* AlV4Mo5 in P4/mmm: PET-OMAD-S (machine-learned potential) formation enthalpy -0.1 eV/atom
* Y5AsSe4 in Immm: AM05 D(E) averaged from about 0.2 eV below to about 0.2 eV above EF 0.457 states/eV per atom
* C2H8ClNOPb in P-1: r2SCAN+rVV10 (remark: doubtful) reciprocal of the direction-averaged inverse hole effective mass 5.759 m_e
* Li2PdS2 in Cmc21: DFT-PBEsol (remark: doubtful) isotropic aggregate VP 4.144 km/s, speed of sound (shear waves, polycrystal) 1.955 km/s, Debye temperature from elastic constants 261.1 K
* Nb2Mo2AgCu3 in P4mm: DFT-r2SCAN atomic volume 15 A^3/atom
* Sc4Ru3Pd in I4_1/amd: DFT-PBEsol D(E) averaged from about 0.4 eV below to about 0.4 eV above EF 0.587 states/eV per atom
* Al2HfVN4 in R3m: WC D(E) averaged from about 0.2 eV below to about 0.2 eV above EF 0.215 states/eV per atom
* MgAu2F12 in P-4m2: PET-MAD-S 1.6+D3(BJ) (machine-learned potential) atomic volume 15 A^3/atom
* V2GaB in P63/mmc, on the lattice of V2GaC: DFT-PBEsol K0 210 GPa
* Sc8BiSbTe6 in Fmm2, uniaxial [010] strain of -1%: SevenNet-0 (machine-learned potential) atomic volume 26 A^3/atom
* ordered AlAs0.75Sb0.25 in R3m, uniaxial [0001] strain of -1%: N12 conduction-band effective mass 0.33 m_e
* Pb3Sn2MgS6 in C2/m: DFT-PBEsol (remark: without LO-TO splitting) top zone-centre optical mode 253 cm⁻¹
* rhombohedral bismuth selenide: HSE06+D3 lattice constant a 4.133 angstrom, unit-cell edge length c 29.51 angstrom, calculated density 7.471 g/cc, avg. NN distance rNN 2.885 angstrom, shortest Bi–X distance (X in the first shell) 2.839 angstrom, longest Bi bond length in the first coordination shell 3.068 angstrom; vs observed: a = 4.15, c = 28.55 Å (X-ray diffraction), density 7.27 g/cm³ (solid at its melting point)
* chromium monosilicide in Pm-3m: DFT-r2SCAN calculated density 5.532 g/cc, avg. NN distance rNN 2.499 angstrom, lattice constant a 2.886 angstrom, Cr-site bond length averaged over the 8 nearest neighbours 2.499 angstrom; vs observed: CrSi (cubic, P213): density 5.43 g/cm³ (theoretical density)
* CuInSe2 in R-3m, +3% biaxial strain in the (0001) plane: MACE-MPA-0 (machine-learned potential) E(ε) − E(0) 12.69 meV per atom, mean biaxial stress (tension positive) 3.152 GPa
* KMnBiCl6 in P312, FM spin arrangement: BEEF-vdW maximum local spin moment 4.485 Bohr magnetons
* CuSnO2 in C2/m, -3% (010) biaxial strain: MACE-MPA-0+D3(BJ) (machine-learned potential) atomic volume 17 A^3/atom
* Nb2WReS8 in Pmm2, ordering with Pmm2 symmetry, 0% of pairs unlike: rVV10 D(E) averaged from about 0.4 eV below to about 0.4 eV above EF 0.503 states/eV per atom
* Ta5WCo4 in P4/mmm: PBEsol+DMFT largest screened d-shell local moment in the paramagnetic phase 0.459 Bohr magnetons, largest instantaneous d-shell magnetic moment 1.514 Bohr magnetons, ratio of the quasiparticle effective mass to the band mass 1.461
* RaPtCl6 in R-3m: r2SCAN+rVV10 (remark: doubtful) reciprocal of the direction-averaged inverse hole effective mass 2.652 m_e
* MoRu6Co in Cmm2, +1.6% uniaxial strain along [010], other dimensions held: DFT-r2SCAN D(E) averaged from about 0.2 eV below to about 0.2 eV above EF 0.985 states/eV per atom, E(ε) − E(0) 6.096 meV per atom, uniaxial stress σ (positive in tension) 9.209 GPa
* Ni2CuSn in Fm-3m: SOGGA11 D(E) averaged from about 0.2 eV below to about 0.2 eV above EF 0.643 states/eV per atom, Fermi-surface average of vF 5.371 10⁵ m/s
* Li2MgZnF6 in P4/mmm: r2SCAN+D3(BJ) atomic volume 12 A^3/atom
* YIrIn in C2/m: DFT-HSE06 Debye temperature from elastic constants 228.4 K